Compound; Symmetry; System; Theory; Remark; Result; measured
(010)-oriented monoclinic Sc2CoSi2 surface; C2/m; d_slab = 3.9 Å; HSE; -; vacuum work function 3.86 eV; -
β-V2O5; P2_1/m; -; r²SCAN+D3(BJ); -; "a-axis length 6.267 Å; b 3.535 Å; lattice parameter c 7.088 Å"; a = 7.114 Å (beta, monoclinic high-pressure polymorph, powder, crystal structure data from earlier work, on the paper's own axes)
cubic Ti3AuC; Pm-3m; B dopant on a C site (B_C), site fraction 1/8; r²SCAN; -; "a-axis length 4.173 Å; mean dopant–neighbour distance over the 6 closest atoms 2.109 Å; atomic volume change ΔΩ/Ω_0 0.687 %"; -
tetragonal Ti2Pt9In; P4/mmm; neutral missing Pt atom (V_Pt) (site 4 of 4), 24-atom supercell, referenced to the pure elements; GGA-PBEsol; -; formation enthalpy 1.65 eV; -
(100)-oriented monoclinic IrCo7Ni2 surface; C2/m; d_slab = 18.7 Å; PET-OMat-S (machine-learned potential); -; surface energy σ 2.52 J/m^2; -
Hg3Zn2Se5; Cm; neutral Zn vacancy (site 1 of 2), 30-atom cell, from the pure elements; r²SCAN+SOC; doubtful: it includes the strain energy of another functional's geometry; formation enthalpy 3.01 eV; -
(100)-oriented tetragonal ordered Sn0.8Ge0.2Te surface; I4; d_slab = 14.7 Å; HSEsol; doubtful: the k-mesh, or the interpolation on it, may be too coarse; calculated bandgap energy 0.85 eV; -
monoclinic CoI3; C2/m; neutral missing Co atom (V_Co), 32-atom cell, I-rich growth conditions; PET-OMat-S (machine-learned potential); doubtful: it includes the strain energy of another functional's geometry; formation enthalpy 0.64 eV; -